Calculated properties

- tetragonal Na2Mg2AsBi (No. 99): PET-OMat-S (machine-learned potential) (remark: without LO-TO splitting) highest optical phonon frequency at Γ 267 cm⁻¹
- monoclinic Sc3AsS2Se4 (No. 8), +1.5% uniaxial strain parallel to [010]: HSE06+D3(BJ) (remark: without LO-TO splitting) highest optical phonon frequency at Γ 340 cm⁻¹
- W3Zn2CdGe6 (Fmmm): r2SCAN (remark: without LO-TO splitting) highest optical phonon frequency at Γ 235 cm⁻¹
- In3SbP2As2 (Amm2), on the lattice of In3GaP2As2: PET-MAD-S 1.6 (machine-learned potential) (remark: without LO-TO splitting) highest optical phonon frequency at Γ 333 cm⁻¹
- monoclinic Ca4LaB3O10 (No. 8): PBEsol (remark: without LO-TO splitting) highest optical phonon frequency at Γ 1325 cm⁻¹
- rhombohedral PtTe (No. 166): rVV10 (remark: without LO-TO splitting) highest optical phonon frequency at Γ 161 cm⁻¹ [experiment: PtTe (R-3m): highest zone-centre phonon = 185.1 cm⁻¹ (film, Raman)]
- Sn4SSe2Te (C2/m): PBEsol (remark: without LO-TO splitting) highest optical phonon frequency at Γ 169 cm⁻¹
- tetragonal Li2PbGeTe4 (No. 121): PBEsol (remark: without LO-TO splitting) highest optical phonon frequency at Γ 346 cm⁻¹
- monoclinic Al2Ge2O7 (No. 12): r2SCAN (remark: without LO-TO splitting) highest optical phonon frequency at Γ 1139 cm⁻¹
- tetragonal Cu3Ir (No. 139): optB88-vdW (remark: without LO-TO splitting) highest optical phonon frequency at Γ 228 cm⁻¹
- tetragonal TaZr4TiN6 (No. 99): PBEsol (remark: without LO-TO splitting) highest optical phonon frequency at Γ 635 cm⁻¹
- rhombohedral CuGePO (No. 160): PBEsol (remark: without LO-TO splitting) highest optical phonon frequency at Γ 645 cm⁻¹
- orthorhombic NbMo (No. 74): LDA (remark: without LO-TO splitting) highest optical phonon frequency at Γ 260 cm⁻¹
- GaN: WC (remark: without LO-TO splitting) highest optical phonon frequency at Γ 678 cm⁻¹ [experiment: highest zone-centre phonon = 692 cm⁻¹ (300 K, inelastic x-ray scattering)]
- beta-PbO: LDA (remark: without LO-TO splitting) highest optical phonon frequency at Γ 424 cm⁻¹
- cubic K2CdZnF6 (No. 225): PET-MAD-S 1.6 (machine-learned potential) (remark: without LO-TO splitting) highest optical phonon frequency at Γ 533 cm⁻¹
- orthorhombic CaIn2O4 (No. 63), biaxially strained by +0.5% in the (100) plane: r2SCAN (remark: without LO-TO splitting) highest optical phonon frequency at Γ 624 cm⁻¹
- trigonal Al3N2P (No. 156), +3% shear deformation between [0001] and [11-20]: r2SCAN (remark: without LO-TO splitting) highest optical phonon frequency at Γ 785 cm⁻¹
- cubic Ag2LiGaF6 (No. 225), lattice fixed to that of K2LiGaF6: PBEsol (remark: without LO-TO splitting) highest optical phonon frequency at Γ 517 cm⁻¹
- tetragonal Ca2InO3Cl (No. 129): r2SCAN+D3(BJ) (remark: without LO-TO splitting) highest optical phonon frequency at Γ 705 cm⁻¹
- orthorhombic HRhO2 (No. 31): r2SCAN+D3(BJ) (remark: without LO-TO splitting) highest optical phonon frequency at Γ 3670 cm⁻¹
- rhombohedral VGaF6 (No. 148), +2.25% (0001) biaxial strain, out-of-plane dimension fixed: r2SCAN (remark: without LO-TO splitting) highest optical phonon frequency at Γ 652 cm⁻¹
- orthorhombic PdPt5Ag2 (No. 71), +0.8% uniaxial strain parallel to [001]: r2SCAN (remark: without LO-TO splitting) highest optical phonon frequency at Γ 213 cm⁻¹
- CsLiPbF6 (P312): SevenNet-l3i5 (machine-learned potential) (remark: without LO-TO splitting) highest optical phonon frequency at Γ 451 cm⁻¹